Calculated properties

PET-OMat-S (machine-learned potential) gives RhZrHf$_4$ (P4/mmm) a bulk modulus of 108 GPa.
HSE06 predicts that a (10$\bar{1}$1)-oriented surface of Sn$_4$PdIr$_2$ (R$\bar{3}$m) (d$_{slab}$ = 10.8 Å) has a work function of 4.3 eV.
HISS predicts that a (100)-oriented surface of GaPt$_2$YGe (P4/nmm) (d$_{slab}$ = 8.3 Å) (remark: doubtful: it includes the strain energy of another functional's geometry) has a surface energy of 1.3 J/m².
PBEsol gives BiFr$_9$Sb$_2$ (Immm) a volume of 50 Å³ per atom.
r2SCAN gives a neutral aluminum vacancy (10-fold site) in Al$_6$CoGe$_2$ (P31m) (27-atom simulation cell) a mean outward shift of the defect site's first shell of neighbours of -0.185 Å and a largest shift of a host atom of 0.624 Å.
GAM gives a (100)-oriented surface of Sn$_5$In$_2$ (Immm) (d$_{slab}$ = 6.7 Å) a work function of 3.9 eV.
PBEsol predicts that CoCu$_2$Sr$_2$O$_2$Se$_2$ (I4/mmm) has a density of states within about 0.4 eV of the Fermi level of 0.479 states/eV per atom, a spin polarisation near the Fermi level of -64.76 % and a largest spin moment on one atom of 1.850 μB.
r2SCAN predicts that a neutral cobalt vacancy in Ni$_8$Co$_4$Y (C2/m) (26-atom simulation cell) has a density of states within about 0.4 eV of the Fermi level of 0.971 states/eV per atom, a spin polarisation near the Fermi level of -66.50 %, a net spin moment of the cell of 21.34 μB and a largest spin moment on one atom of 1.869 μB.
PET-OMat-S (machine-learned potential) predicts that Ir$_4$W$_3$V (Imm2) has a formation energy of -0.2 eV per atom.
PBEsol gives a (001) surface slab of GaNiO$_3$ (t$_{film}$ ≈ 9 Å, surface ∥ parent {0001}_hex, Al replacing the outermost Ga) an ionization potential of 5.9 eV.
r2SCAN predicts that lead at the indium position in Ga$_2$InN$_3$ (Pmn2$_1$) (substitution level 1/4) (remark: doubtful) has a net spin moment of the cell of 0.124 μB and a largest spin moment on one atom of 0.030 μB.
PBEsol predicts that a neutral Si vacancy in MgRh2Si (Cmcm) (24-atom cell) has a density of states within about 0.4 eV of the Fermi level of 0.605 states/eV per atom.
PBEsol predicts that PdCuTe4 (P2/m) (remark: doubtful: this method may have relaxed the cell to another structure than the given one) has a density of states within about 0.4 eV of the Fermi level of 0.557 states/eV per atom.
r2SCAN gives a (11$\bar{2}$0)-oriented surface of Sn$_2$Rh$_4$YCa (P$\bar{6}$m2) (d$_{slab}$ = 4.4 Å) a mean distance to the nearest neighbour of 2.648 Å, a distance between the film's outermost nuclei of 2.724 Å and a shortest distance between two atoms of 2.602 Å.
HSEsol+SOC predicts that a (110)-oriented surface of GaIrTiMg (F$\bar{4}$3m) (d$_{slab}$ = 15.3 Å) has a work function of 4.0 eV.
r2SCAN+D3(BJ) gives Sc3Pd2Zn3 (P-62m) a volume of 18 Å³ per atom.
As measured, NaLuS2 (R-3m) has a volume of 21.69 Å³/atom (300 K, diffraction). PBEsol predicts that NaLuS2 (I41/amd) has a volume of 21 Å³ per atom.
rMS-RPBEl predicts that a neutral Co vacancy in TiCoAl (I4mm) (27-atom cell) has a density of states within about 0.4 eV of the Fermi level of 0.910 states/eV per atom.
PBEsol+D3(BJ) predicts that the (001) surface of LiBeN (P21/c) (11.8 Å film) has an ionization potential of 5.1 eV.
HISS gives a (010)-oriented surface of InAg$_2$ (Pnma) (d$_{slab}$ = 6.3 Å) a calculated band gap of 0.0 eV.
PBEsol gives Ti$_2$Mg$_2$BaO$_7$ (Cmm2) a volume of 12 Å³ per atom.
r2SCAN gives a (010)-oriented surface of Al$_5$Cu$_2$Co$_2$Ir (C2/m) (d$_{slab}$ = 6.0 Å) a density of states within about 0.2 eV of the Fermi level of 0.512 states/eV per atom.
SCAN gives silicon at the aluminum position (next to 3 P and 1 Sb) in AlIn$_3$P$_2$Sb$_2$ (P1) (substitution level 1/4) (remark: doubtful: it includes the strain energy of another functional's geometry) a substitution energy of 1.8 eV.
HSE06 predicts that a neutral hafnium vacancy (site 2 of 3) in Zr$_2$Hf$_3$N$_5$ (Cm) (30-atom simulation cell, with respect to the elemental phases) (remark: doubtful: it includes the strain energy of another functional's geometry) has a formation energy of 2.9 eV.